Simulation summary

When hexagonal Pd3B (space group P6322) is calculated with SCAN, the V/N is 13.1 Å³/atom. Experiment gives Pd3B (Pnma) a volume of 12.49 Å³/atom (diffraction). We ran rVV10 on monoclinic W4S2TeSe5 (space group Cm) (remark: doubtful: it relaxed to a cell whose proportions differ from the given one's by over 8%) and found that its V/N is 21.3 Å³/atom. We ran PBEsol on Al4GeO8 (space group C2/m) and found that its V/N is 10.0 Å³/atom. When tetragonal Ga2Bi5ScO2 (space group I4/mmm) is calculated with HSE06, the V/N is 23.9 Å³/atom. When monoclinic Zn2Pb2Se3Te (space group Cm) is calculated with HSEsol, the V/N is 28.0 Å³/atom. We ran SCAN+rVV10 on orthorhombic Hf2SiGeO8 (space group C222) and found that its V/N is 11.5 Å³/atom. We ran PBEsol on tetragonal CdAs2 (space group I4122) (-2.25% uniaxial strain along [110]) and found that its V/N is 24.2 Å³/atom. We ran B1WC on Cs3SO4H (space group P-43m) and found that its V/N is 23.1 Å³/atom. When rhombohedral Al2Ga3As4Sb (space group R3m) is calculated with r²SCAN+SOC, the V/N is 24.0 Å³/atom. When tetragonal AlRhIrTi (space group I-4m2) is calculated with PET-OMat-S (machine-learned potential), the V/N is 14.4 Å³/atom. We ran r²SCAN-L on trigonal InAgS2 (space group P3m1) and found that its V/N is 21.8 Å³/atom. Experiment gives InAgS2 (R-3m) a volume of 19.76 Å³/atom (diffraction). When tetragonal SrC2 (space group I4/mmm) (-2.4% biaxial strain in the (110) plane) is calculated with SevenNet-l3i5 (machine-learned potential), the V/N is 18.7 Å³/atom. In the lab, unstrained SrC2 (I4/mmm) shows a volume of 19.09 Å³/atom (diffraction). When BaPt2Au3 (space group Cmmm) is calculated with HSE06, the V/N is 21.0 Å³/atom. We ran HSE06+D3 on tetragonal CHN (space group I4mm) (remark: doubtful: two programs disagree under rVV10) and found that its V/N is 13.9 Å³/atom. When monoclinic CdMg3Ca2Sb4 (space group Cm) is calculated with LDA, the V/N is 26.6 Å³/atom. When tetragonal Al2Co2Ti (space group I4/mmm) (at 4 GPa) is calculated with r2SCAN (remark: doubtful), the V/N is 13.0 Å³/atom. When tetragonal CuMoV2 (space group P4/mmm) is calculated with PBEsol, the V/N is 13.2 Å³/atom. When YAlO3 (space group Pnma) is calculated with PBEsol, the V/N is 10.1 Å³/atom. Experiment gives YAlO3 (P63/mmc) a volume of 12.34 Å³/atom (diffraction). We ran PBEsol+U on MgZn3S4 (space group Pm) and found that its V/N is 19.7 Å³/atom. When cubic ZnTe is calculated with bond-order (force field), the V/N is 27.4 Å³/atom. In the lab, it shows a volume of 28.22 Å³/atom (diffraction). When HfTi2Fe2OsAl6 (space group Cm) is calculated with PBEsol, the V/N is 14.0 Å³/atom. We ran PET-MAD-S 1.6+D3(BJ) (machine-learned potential) on rhombohedral CdSiBr6 (space group R-3) and found that its V/N is 26.3 Å³/atom. When monoclinic ordered Sc0.75Al0.25N (space group C2/m) is calculated with TM, the V/N is 10.7 Å³/atom. When rhombohedral WCsBr6 (space group R-3m) is calculated with PBEsol, the V/N is 33.1 Å³/atom. When orthorhombic Mg4LaCa (space group Immm) is calculated with r2SCAN, the V/N is 29.2 Å³/atom. When monoclinic PbCd2MgSSe3 (space group Pm) is calculated with PET-OMAD-S (machine-learned potential), the V/N is 28.0 Å³/atom. When orthorhombic Al6Ga3ZrHf2 (space group Fmmm) is calculated with MS-B86bl, the V/N is 17.3 Å³/atom. We ran PBEsol on tetragonal BeSe (space group P42/mnm) (+1% uniaxial strain along [001]) and found that its V/N is 17.9 Å³/atom. When A15 V3Ge (space group Pm-3n) (+1.2% uniaxial strain along [110]) is calculated with PBEsol, the V/N is 13.1 Å³/atom. As measured, unstrained V3Ge (Pm-3n) has a volume of 13.55 Å³/atom (diffraction). We ran vdW-DF3-opt1 on rhombohedral MgSrS2O8 (space group R-3) (+1.5% biaxial strain in the (0001) plane) and found that its V/N is 11.7 Å³/atom. We ran r2SCAN on tetragonal RuNbTa2 (space group P4/mmm) and found that its V/N is 16.6 Å³/atom. We ran PBEsol on monoclinic NiRh4 (space group C2/m) and found that its V/N is 13.0 Å³/atom.